[rev-vdW-DF2] trigonal PbWS3Se (#156): formation energy = -0.17 eV/atom
[HSEsol] Sr2MnFeO6 (P4/mmm): magnetic moment = 0.70 μB/atom
[RPBE] orthorhombic InB5As6 (#38), P = 1.5 GPa: density of states within about 0.4 eV of the Fermi level = 0.098 states/eV per atom
[DFT (PBE)] rhombohedral CdMnO2 (#166), ε_biax = +2.25% in the (0001) plane (remark: not the ground state): volume = 12.7 Å³/atom
[DFT (PBE)] cubic Ni2Zn3Ge (#227): formation energy = -0.23 eV/atom
[SevenNet-0 (machine-learned potential)] monoclinic IrNi3Si4 (#6): formation energy = -0.58 eV/atom
[PET-OMat-S (machine-learned potential)] CsPbBr3 (Amm2), +1.2% uniaxial strain along [010]: volume = 42.4 Å³/atom [experiment: unstrained CsPbBr3 (Pnma): volume = 39.66 Å³/atom (293 K, diffraction)]
[PET-OMat-S (machine-learned potential)] trigonal Mg2AsI (#156): shear modulus (Hill average) = 14.78 GPa, Young's modulus (Hill average) = 39.29 GPa, elastic constant C11 = 76.68 GPa, elastic constant C12 = 20.99 GPa, elastic constant C13 = 18.35 GPa, elastic constant C33 = 76.16 GPa
[SCAN] tetragonal Pb2TiSnO6 (#123): calculated band gap = 2.21 eV
[DFT (PBE)] wurtzite SnC (P63mc), +0.75% biaxial strain in the (0001) plane: electron effective mass = 0.08 m_e
[RPBE] ordered Hf0.6Zr0.4S2, nanosheet, uniaxial ε = +0.5% along the shortest lattice translation: hole mass (harmonic mean over directions) = 0.265 m_e
[PET-OMat-S (machine-learned potential)] hexagonal GaSc5N6 (#187): lowest optical phonon at the zone centre (negative if imaginary) = 123.0 cm⁻¹
[WC] monoclinic ZrTaSi2 (#6): density of states within about 0.4 eV of the Fermi level = 0.445 states/eV per atom
[DFT (PBE)] trigonal ordered Mg0.5Zn0.5O (#156), +2% biaxial strain parallel to (10-10), zero out-of-plane strain: lowest optical phonon at the zone centre (negative if imaginary) = 129.6 cm⁻¹, mean electronic relative permittivity = 3.836, long-wavelength refractive index (mean over directions) = 1.958
[DFT (r2SCAN)] tetragonal ZnCr2O4 (zinc chromite) (#141): shear modulus (Hill average) = 77.58 GPa, Young's modulus (Hill average) = 206.1 GPa, largest spin moment on one atom = 2.406 μB, Poisson's ratio (Hill average) = 0.328, longitudinal speed of sound in a polycrystal = 7.506 km/s
[PBE0@PBE] rhombohedral Li8PbO6 (octalithium plumbate) (#148): calculated smallest direct gap = 4.924 eV
[PBE+D3(BJ)] MoReS3Se (P3m1): volume = 17.9 Å³/atom
[DFT (PBE)] orthorhombic Hg3AsBi (#67): density = 10.17 g/cm³, mean distance to the nearest neighbour = 2.900 Å, lattice constant a = 6.498 Å, lattice constant b = 10.81 Å, lattice constant c = 8.238 Å, mean distance from the Hg site to its 2 nearest neighbours = 2.879 Å
[DFT (PBE)] Ge2SiN4 (P21/m), -1.5% biaxial strain in the (001) plane: longest distance from Ge to its first shell of neighbours = 1.861 Å, strain normal to the (001) plane = 1.101 %
[DFT (r2SCAN)] hexagonal TiAl (titanium aluminide) (#187): volume = 16.5 Å³/atom
[DFT (PBE)] trigonal SnZr2Te6 (#164) (remark: doubtful: it includes the strain energy of another functional's geometry): formation energy = -0.61 eV/atom
[B3LYP] tetragonal Sb2OSe2 (#129) (remark: doubtful: the step to a band edge, which was taken from another method's bands, may not hold here): calculated smallest direct gap = 0.614 eV
[RPBE] LiBaAs (P-6m2), -1.2% biaxial strain in the (0001) plane (remark: without LO-TO splitting): highest zone-center phonon = 381 cm-1
[DFT (PBEsol)] monoclinic GeSiN2O (#8) (remark: doubtful): hole mass (harmonic mean over directions) = 2.857 m_e
[DFT (PBEsol)] rhombohedral ordered LiTa0.5Nb0.5O3 (#146), under uniaxial strain of -3% in the [0001] direction (remark: doubtful): hole mass (harmonic mean over directions) = 2.708 m_e
[DFT (PBEsol)] Y2Sc2GaN5 (I4/mmm), on the lattice of Y2Sc2InN5: calculated smallest direct gap = 0.285 eV
[DFT (PBE)] orthorhombic Zr4CN3 (#65), ε_biax = +1.5% in the (001) plane: lattice constant a = 6.643 Å, lattice constant b = 9.387 Å, lattice constant c = 3.242 Å, density = 6.882 g/cm³, mean distance to the nearest neighbour = 2.317 Å, shortest distance from N to its first shell of neighbours = 2.321 Å
[hybrid DFT (HSE06)] AlBiFe2O6 (R3), on the lattice of ScBiFe2O6: magnetic moment = 0.00 μB/atom
[optB88-vdW] tetragonal ZnSn3O4 (#99): electron effective mass = 0.53 m_e
[PET-OMat-S (machine-learned potential)] monoclinic CoPd3Ge2Si2 (#6), P = 9 GPa: volume = 14.1 Å³/atom
[MACE-MPA-0 (machine-learned potential)] trigonal GdYbAl2O6 (#164): elastic constant C44 = 74.06 GPa
[DFT-LDA] tetragonal Zn3SSe2 (#129): calculated band gap = 1.47 eV